## LiScSi2O6 clinopyroxene (space group C2/c)
r²SCAN results
bulk modulus B0: 112 GPa
experimental value: bulk modulus 111 GPa (clinopyroxene HT-C2/c)

## Hg2TiSe2 (space group P-3m1)
r2SCAN+rVV10 results
bulk modulus B0: 30 GPa

## Eu2AlO3N (space group I4mm)
r²SCAN results
volume per atom: 11.9 A^3/atom

## TlBiF4 (space group P4/mmm)
HSE results
computed minimum direct energy gap: 5.05 eV

## Lu3Au3Sb4 (space group I-43d)
r2SCAN+rVV10 results
formation energy per atom: -0.80 eV per atom

## SrMnAsF (space group P4/nmm)
r2SCAN+rVV10 results
largest site-resolved magnetic moment: 3.90 μ_B
Js: 0.00 T
energetic preference for ferromagnetism over the lowest-lying alternative ordering: -491 meV per magnetic atom

## CoCrO3(PO4) (space group P21)
r2SCAN+U results
computed minimum direct energy gap: 1.65 eV

## PbSiO3 (space group Pcca)
r²SCAN results
volume per atom: 13.7 A^3/atom
experimental value: PbSiO3 (P2/c): volume 14.93 Å³/atom (diffraction)

## Na2CoO3 (space group Cm)
r²SCAN results
density ρ: 4.22 g/cc
energy relative to the most stable decomposition products: 29 meV per atom
cohesion energy: 4.01 eV per atom
density of states at the Fermi level: 0.09 per eV per atom

## GdMn2 (space group Fd-3m)
r2SCAN+rVV10 results
density ρ: 7.34 g/cc
energy relative to the most stable decomposition products: 47 meV per atom
cohesion energy: 3.76 eV per atom
density of states at the Fermi level: 0.80 per eV per atom

## RuVF8 (space group P-1)
r2SCAN+U results
volume per atom: 12.8 A^3/atom

## LuCu3S3 (space group R-3)
r²SCAN results
formation energy per atom: -0.98 eV per atom

## tetragonal lead tin fluoride
r²SCAN results
net magnetization: 0.00 Bohr magnetons per atom

## CsCo2AsTe (space group I4mm)
r²SCAN results
density ρ: 5.90 g/cc
energy relative to the most stable decomposition products: 186 meV per atom
cohesion energy: 3.38 eV per atom
density of states at the Fermi level: 0.13 per eV per atom

## Tl3InTe3 (space group P-1)
r2SCAN+rVV10 results
G-modulus: 8.9 GPa
Young's modulus: 23.3 GPa

## elpasolite Cs2NaLaCl6 (space group Fm-3m)
HSE results
computed minimum direct energy gap: 6.56 eV
density ρ: 3.11 g/cc
energy relative to the most stable decomposition products: 9 meV per atom
experimental value: Cs2NaLaCl6 (elpasolite, Fm-3m): density 3.26 g/cm³ (single crystal, Ce-doped)

## YUSe5 (space group P42mc)
r²SCAN results
largest site-resolved magnetic moment: 1.92 μ_B
Js: 0.13 T
magnitude of the spin polarization at the Fermi level: 47 %
energetic preference for ferromagnetism over the lowest-lying alternative ordering: 58 meV per magnetic atom

## PrPd2In7 (space group I4/mmm)
r²SCAN results
volume per atom: 23.4 A^3/atom

## LiIrSn4 (space group I4/mcm)
r²SCAN results
bulk modulus B0: 80 GPa

## Hf2Pd2In (space group P4/mbm)
GGA-PBE results
bulk modulus B0: 134 GPa

## CsTl2VO4 (space group Imm2)
r2SCAN+rVV10 results
volume per atom: 21.0 A^3/atom

## cesium vanadium trichloride (CsVCl3) (space group Pm-3m)
r2SCAN+rVV10 results
computed minimum direct energy gap: 2.15 eV

## AgO2 (space group Pa-3)
GGA-PBE results
net magnetization: 0.00 Bohr magnetons per atom

## CaC2O5 (space group Fdd2)
r²SCAN results
net magnetization: 0.00 Bohr magnetons per atom